Calculations on pyrite-type NiS2 (space group Pa-3) with LDA yield a C33 of 196 GPa, a C44 of 61.1 GPa and a C66 of 61.1 GPa.
With revTPSS, we obtain for zincblende CdTe a C33 of 48.0 GPa, a C44 of 18.3 GPa and a C66 of 18.3 GPa. When it is measured, the C44 is 19.6 GPa (zinc blende).
Calculations on eitelite Na2Mg(CO3)2 with RPBE yield a C33 of 68.0 GPa, a C44 of 12.6 GPa and a C66 of 52.1 GPa.
With rVV10, we obtain for PdH (space group Fm-3m) a C33 of 185 GPa, a C44 of 56.6 GPa and a C66 of 56.6 GPa.
With revPBE, we obtain for alpha-Li2IrO3 (space group C2/m) a C33 of 174 GPa, a C44 of 42.2 GPa and a C66 of 61.7 GPa.
Calculations on zircon-type GdVO4 with r2SCAN0 yield a C33 of 335 GPa, a C44 of 49.4 GPa and a C66 of 14.9 GPa.
Calculations on RuO2 (space group Pa-3) with r2SCANh yield a C33 of 468 GPa, a C44 of 186 GPa and a C66 of 186 GPa. When it is measured, the C44 is 144 GPa (cubic Pa-3, Brillouin scattering).
Calculations on chalcopyrite CuGaTe2 with AM05 yield a C33 of 76.6 GPa, a C44 of 35.7 GPa and a C66 of 35.9 GPa.
Calculations on 3R-CuCrO2 with BLYP yield a C33 of 407 GPa, a C44 of 35.8 GPa and a C66 of 64.7 GPa. Measurements on it find a C33 of 470 GPa (experimental value quoted from Aktas et al.).
With rVV10, we obtain for CdSb (space group Pbca) a C33 of 63.1 GPa, a C44 of 11.8 GPa and a C66 of 17.7 GPa.
With rev-vdW-DF2, we obtain for orthorhombic CaZrO3 (space group Pnma) a C33 of 257 GPa, a C44 of 80.7 GPa and a C66 of 92.0 GPa.
Calculations on MnB4 (space group P21/c) with AM05 yield a C33 of 566 GPa, a C44 of 252 GPa and a C66 of 250 GPa.
With r2SCAN+D3, we obtain for delta-MoN (space group P63mc) a C33 of 774 GPa, a C44 of 266 GPa and a C66 of 155 GPa.
With RPBE, we obtain for eta-Ti4Ni2O a C33 of 256 GPa, a C44 of 68.5 GPa and a C66 of 68.5 GPa.
With B3LYP, we obtain for C15 ZrCr2 a C33 of 151 GPa, a C44 of 26.4 GPa and a C66 of 34.0 GPa.
Calculations on Ca2N (space group R-3m) with HSE06+D3 yield a C33 of 67.8 GPa, a C44 of 4.5 GPa and a C66 of 42.2 GPa.